{"formula": "Cd₃Nb", "sg": "Pm3̄m", "experiment": "volume 18.72 Å³/atom (diffraction)", "xc": "PET-OMat-S (machine-learned potential)", "V/N [A^3/atom]": 20}
{"formula": "AlZnPdTi", "sg": "F4̄3m", "xc": "HSE03+SOC", "V/N [A^3/atom]": 15}
{"formula": "MgAg2GeSe4", "sg": "I-4", "case": "+0.8% uniaxial strain along [100]", "xc": "PBEsol", "V/N [A^3/atom]": 25}
{"formula": "InB₃N₄", "sg": "Pm", "xc": "PBEsol", "V/N [A^3/atom]": 9}